First-principles data

cubic ScZrRuCu (F-43m) | HSE06 | mean density of states in a window of roughly ±0.2 eV centred on EF: 0.483 states/eV per atom
LaInSe2 (P21) | AM05 | wavenumber of the lowest-lying optical phonon at the Brillouin zone centre (negative if imaginary): 27.85 cm-1
monoclinic K₂HgSiS₃Se (Cm) | N12 | CBM effective mass: 0.26 m0
tetragonal BeZn₃S₄ (I-42m) | r2SCAN | density: 3.814 g cm⁻³ | average nearest-neighbor distance ⟨dNN⟩: 2.204 Å | a-axis length: 5.262 Å | lattice constant c: 10.48 Å | average distance from S to its 4 nearest neighbors: 2.279 Å
monoclinic Ag₂CaSiSSe₃ (Cm) | r2SCAN | CBM effective mass: 0.21 m0
rhombohedral Pb₃SnO₆ (R-3), uniaxial ε_[11-20] = +2%, ε⊥ = 0 | PBEsol | ΔE vs. the undeformed cell: 3.313 meV per atom | uniaxial stress (+ tensile, − compressive): 3.617 GPa
monoclinic CsLiMgS₂ (C2/m) | GW (G0W0 from PBEsol) | calculated smallest direct gap: 4.793 eV
trigonal WTiSi₃C₅ (P3m1), -2.4% [11-20] uniaxial strain | r2SCAN | volume per atom: 11.3 Å³ per atom
trigonal SrMgCu₂Ga₂ (P-3m1) | PBEsol | B0: 63 GPa
monoclinic Y₂C₃N₆ (C2/m), -1.5% equibiaxial strain in (001) | PET-OMAD-S (machine-learned potential) | wavenumber of the lowest-lying optical phonon at the Brillouin zone centre (negative if imaginary): 109.7 cm-1
ε-InSe (P-6m2), +1.5% uniaxial strain along [11-20] | LDA | volume per atom: 28.1 Å³ per atom
monoclinic Na₃Ag₂AuF₆ (C2/m), +1.6% equibiaxial strain in (001) | HSE06 | calculated smallest direct gap: 3.511 eV
Hf2MoTl (Cmmm) | HSE03 | volume per atom: 20.3 Å³ per atom
tetragonal MnFe₂Pt₃ (P4/mmm) | HSE06 (remark: not the ground state) | E_form: -0.54 eV/atom
monoclinic ordered FrTlI₁.₅Br₀.₅ (Pm), -1% [001] uniaxial strain | HSE06 (remark: without LO-TO splitting) | highest phonon wavenumber at q = 0 (without LO–TO splitting): 69 cm-1
chalcopyrite copper indium telluride, -1% [100] uniaxial strain | PBEsol | wavenumber of the lowest-lying optical phonon at the Brillouin zone centre (negative if imaginary): 47.84 cm-1
trigonal GeSi₅C₆ (P31m), at the lattice parameters of SnSi₅C₆ | evGW0@r2SCAN | calculated energy gap: 3.24 eV
orthorhombic silicon monotelluride (Cmc2₁) | MACE-MPA-0 (machine-learned potential) (remark: doubtful: it includes the strain energy of another functional's geometry) | E_form: -0.02 eV/atom
monoclinic NaAuS₃ (C2/c) | mBEEF | volume per atom: 26.5 Å³ per atom
orthorhombic La₂CoRhSi₆ (Amm2) | HSE06 | calculated energy gap: 0.00 eV
tetragonal BaAu₂Ga₂ (I4/mmm), uniaxial ε_[001] = +2.25%, ε⊥ = 0 | r2SCAN | wavenumber of the lowest-lying optical phonon at the Brillouin zone centre (negative if imaginary): 54.85 cm-1
tetragonal Hf₂TaRu (P4/mmm) | rSCAN | E_form: -0.37 eV/atom
hexagonal Sc₂Pb (P6₃/mmc) | SevenNet-l3i5 (machine-learned potential) | wavenumber of the lowest-lying optical phonon at the Brillouin zone centre (negative if imaginary): 33.57 cm-1
monoclinic zirconium triselenide (P2₁/m), +1% [010] uniaxial strain | r2SCAN+D3(BJ) | a-axis length: 5.419 Å | unit-cell edge length b: 3.797 Å | lattice constant c: 9.451 Å | density: 5.653 g cm⁻³ | average nearest-neighbor distance ⟨dNN⟩: 2.541 Å | shortest bond length from Se to its first coordination sphere: 2.344 Å [measured: ZrSe3 (P21/m): a = 5.411, b = 3.749, c = 9.44 Å (on the paper's own axes)]
RbAgSe (P4/nmm) | LDA (VWN) | calculated energy gap: 0.24 eV
monoclinic gold(III) phosphate (C2/c) | r2SCAN | E_form: -1.44 eV/atom
MnNi7 (Fm-3m), -1.5% biaxial strain in the (001) plane | MEAM (force field) | volume per atom: 11.0 Å³ per atom
tetragonal In₂Ga₂BAs₅ (I-4m2) | WC | E_form: -0.06 eV/atom
Au2CdSiSeTe3 (Cm) | r2SCAN | density: 7.066 g cm⁻³ | average nearest-neighbor distance ⟨dNN⟩: 2.540 Å | a-axis length: 8.772 Å | unit-cell edge length b: 8.811 Å | lattice constant c: 7.422 Å | conventional-cell β: 125.3 °
rhombohedral CdIn₄P₄Se (R3m) | PBEsol | E_form: -0.27 eV/atom
YNbS4 (I41/a) | PBEsol (remark: doubtful: the cell is unstable against strain in DFT) | C11: 103.0 GPa | C12: 71.79 GPa | C13: 47.30 GPa | C33: 90.03 GPa | C44: 2.24 GPa
Ag2Ge (P-1) | PBEsol | volume per atom: 17.0 Å³ per atom